DFT results

When a Li-for-Pd substitution (Li_Pd) in Pd3Au3Ga2 (space group No. 189) (1 in every 9 substituted) is calculated with DFT (r2SCAN), the lattice parameter a is 6.953 Å, the cell length c is 3.009 Å, the average bond length at the dopant site (12 nearest neighbors) is 2.799 Å and the relative change in volume per atom is -0.170 %. When Rh5Ge2Si (space group No. 55) is calculated with DFT (r2SCAN), the lattice parameter a is 5.451 Å, the lattice parameter b is 10.33 Å and the cell length c is 3.923 Å. When a TiWMoAl(1 1 0) slab (space group No. 216) (8.8 Å slab) is calculated with PET-OMAD-S (machine-learned potential), the surface formation energy is 2.3 J/m^2. We ran WC on the (001) surface of Ta3Au2 (space group I4/mmm) (15.2 Å film) (remark: doubtful: it includes the strain energy of another functional's geometry) and found that its surface formation energy is 2.0 J/m^2. When GePbC (space group P-3m1) is calculated with DFT (r2SCAN), the lattice parameter a is 3.834 Å, the cell length c is 9.616 Å, the ρ is 7.916 g/cc, the mean nearest-neighbor separation is 2.091 Å and the separation of the closest pair of atoms is 1.955 Å. When Cd4Zn4Te3S5 (space group No. 8) is calculated with PET-MAD-S 1.6+D3(BJ) (machine-learned potential), the enthalpy of formation is -0.7 eV atom⁻¹. When a NaRuBi2O6(0 0 1) slab (space group No. 14) (12.0 Å slab) is calculated with DFT (r2SCAN) (remark: not the ground state), the largest local magnetic moment (spin contribution) is 1.722 μ_B. We ran hybrid DFT (HSE06) on a neutral Hg-on-Se antisite defect (Hg_Se) in HgZn2SSe2 (space group No. 119) (30-atom supercell) and found that its calculated maximum bandgap in the neighbourhood of the Fermi energy is 0.969 eV and its calculated gap between the highest occupied and lowest unoccupied levels is 0.969 eV. We ran BLYP on a vanadium-for-Mn substitution in hexagonal MnCoGe (space group No. 194) (1 in every 12 substituted) (remark: doubtful: it includes the strain energy of another functional's geometry) and found that its energy of substitution is 0.0 eV. When Ga substituting for B (site 2 of 2) in Al2B3N5 (space group Imm2) (1 in 15) is calculated with hybrid DFT (HSE06) (remark: doubtful: it includes the strain energy of another functional's geometry), the energy of substitution is 1.6 eV. When In2AlPAs2 (space group No. 6) is calculated with DFT (r2SCAN), the median optical transition energy E_med is 4.360 eV. We ran MACE-MPA-0 (machine-learned potential) on a substitutional Sn atom (Sn_Fe) in hcp iron (1 in every 36 substituted) and found that its energy of substitution is 1.4 eV. When a neutral In-on-Pd antisite defect (In_Pd) (site 1 of 4) in Pd9CuIn2 (space group No. 123) (24-atom cell, μ_i = μ_i(pure element)) is calculated with hybrid DFT (HSE06) (remark: doubtful: it includes the strain energy of another functional's geometry), the formation energy E_f is -2.1 eV. When a neutral Rh-on-Ga antisite in RhPt2Ga2 (space group P-3m1) (45-atom cell, from the pure elements) is calculated with hybrid DFT (HSE06) (remark: doubtful: it includes the strain energy of another functional's geometry), the formation energy E_f is 3.4 eV. We ran TM on an IrCuZnGa(1 0 0) slab (space group No. 119) (5.7 Å slab) (remark: doubtful) and found that its D(E) averaged from about 0.2 eV below to about 0.2 eV above E_F is 0.431 states/eV per atom. We ran DFT (PBEsol) on a neutral C interstitial in Zr2NiAu3Al2 (space group P3m1) (32-atom cell) and found that its D(E) averaged from about 0.4 eV below to about 0.4 eV above E_F is 0.415 states/eV per atom. When La3YCu4S4Te4 (space group No. 1) is calculated with PET-MAD-S 1.6+D3(BJ) (machine-learned potential), the G_Hill is 31.99 GPa, the isotropic Young's modulus in the Voigt–Reuss–Hill (VRH) scheme is 83.06 GPa, the Γ-point frequency of the computational cell's topmost phonon branch is 292.4 cm⁻¹, the enthalpy of mixing ΔH_mix from the P21/c end members YCuSTe and LaCuSTe is 3.475 meV per atom, the ν_VRH is 0.298 and the polycrystalline longitudinal elastic wave velocity v_l is 4.177 km/s. We ran DFT-LDA on a LaAg3Al(1 0 0) slab (space group No. 107) (4.3 Å slab) and found that its workfunction is 4.0 eV. When Hf2Zr4Pt3AuNi2Al6 (space group No. 8) is calculated with DFT (r2SCAN) (remark: doubtful: the cell and its end members may not have kept one structure), the enthalpy of mixing ΔH_mix from the Amm2 end members HfZr2Pt2NiAl3 and HfZr2Au2NiAl3 is 4.242 meV per atom. When a film, in (0001) orientation, of Sc3Zr (~8 Å thick, outermost Sc replaced by Y) is calculated with MGGAC, the workfunction is 4.0 eV. We ran HSE03 on VSn4Se10 (space group No. 12) and found that its net spin moment is 0.1 μB per atom. We ran DFT (PBEsol) on an iridium monoboride(1 0 0) slab (space group No. 63) (6.0 Å slab) and found that its D(E) averaged from about 0.2 eV below to about 0.2 eV above E_F is 0.441 states/eV per atom. Experimentally, LaScO3 (Pnma) has a volume of 13.31 Å³/atom (diffraction). When lanthanum scandate (space group No. 161) is calculated with hybrid DFT (HSE06), the volume per atom is 13 Å³ per atom. We ran HISS+SOC on a (010) film of Al2Cu (about 8 Å thick ({110} on the underlying cubic axes), with Ru for the outermost Cu) and found that its calculated VBM–CBM gap is 0.0 eV. We ran rVV10 on a 2D sheet of plutonium triiodide (space group No. 63) (layer count 2) and found that its net spin moment is 1.2 μB per atom. When Fe2Co2Al7 (space group C2/m) is calculated with hybrid DFT (HSE06) (remark: doubtful: it includes the strain energy of another functional's geometry), the enthalpy of formation is -0.3 eV atom⁻¹. We ran r²SCAN-L on a Ru-for-In substitution (Ru_In) (11-fold site) in Ni2In3 (space group No. 164) (1 in every 18 substituted) and found that its D(E) averaged from about 0.4 eV below to about 0.4 eV above E_F is 0.493 states/eV per atom. We ran hybrid DFT (HSE06) on ZrAuIn (space group No. 216) and found that its calculated VBM–CBM gap is 0.7 eV. When a Mn-for-vanadium substitution (Mn_V) (site 1 of 3) in TiTa2V3C3 (space group No. 156) (1 in every 12 substituted) is calculated with hybrid DFT (HSE06), the D(E) averaged from about 0.4 eV below to about 0.4 eV above E_F is 0.319 states/eV per atom, the spin polarization ratio near the Fermi energy is -4.45 %, the total spin magnetic moment of the cell is 2.12 μ_B and the largest local magnetic moment (spin contribution) is 3.476 μ_B. We ran DFT (PBEsol) on a neutral Ir-on-Ti antisite defect (Ir_Ti) in LaTi2Ir2 (space group No. 139) (25-atom supercell) and found that its D(E) averaged from about 0.4 eV below to about 0.4 eV above E_F is 0.825 states/eV per atom. We ran DFT (PBEsol) on the (11-20) surface of Sc2InS (space group R3m) (7.0 Å film) and found that its workfunction is 3.0 eV. When a neutral Ca-site vacancy (V_Ca) in CaPdAs2 (space group No. 11) (32-atom supercell) is calculated with DFT (PBEsol), the D(E) averaged from about 0.4 eV below to about 0.4 eV above E_F is 0.384 states/eV per atom.